crystal, space group, system, method, remark, result, expt.
SiH, "P-3m1, no. 164", (0001) plane strained biaxially by -2%, r2SCAN+D3(BJ), -, lattice parameter a 3.783 Å; mass density 1.549 g/cm³; avg. NN distance rNN 1.487 Å; minimum first-shell distance around H 1.487 Å; longest H bond length in the first coordination shell 1.487 Å, "unstrained SiH (P-3m1): a = 3.83, c = 5.4 Å (diffraction)"
wurtzite GaAs, -, "uniaxial [1-100] strain of -2.4%, laterally clamped", GGA-PBEsol, -, strain energy 5.673 meV/atom; axial stress under uniaxial loading (tensile positive) -3.296 GPa, -
CoVAs2, "Pmn21, no. 31", -, LDA (VWN), -, DOS within ~0.2 eV of EF 0.828 states/eV per atom; spin polarization around the Fermi energy 8.15 %; largest atomic spin magnetic moment 0.786 Bohr magnetons, -
ZrTaSi2, "Pmmm, no. 47", -, PET-OMAD-S (machine-learned potential), -, enthalpy of formation -0.43 eV/atom, -
Mn2CO, P-6m2, -, WC, doubtful, DOS within ~0.2 eV of EF 0.261 states/eV per atom; spin polarization around the Fermi energy -51.51 %, -
LiZn4PBi2, "P4/mmm, no. 123", 4.5 GPa, GGA-PBEsol, -, V/N 23.7 A^3/atom, -
ZnNiPCl, "I-4m2, no. 119", 3 GPa, PET-OMAD-S (machine-learned potential), -, V/N 15.7 A^3/atom, -
ScAlN2, P3m1, -, GW (G0W0@PBE), -, computed minimum direct band gap 4.680 eV, -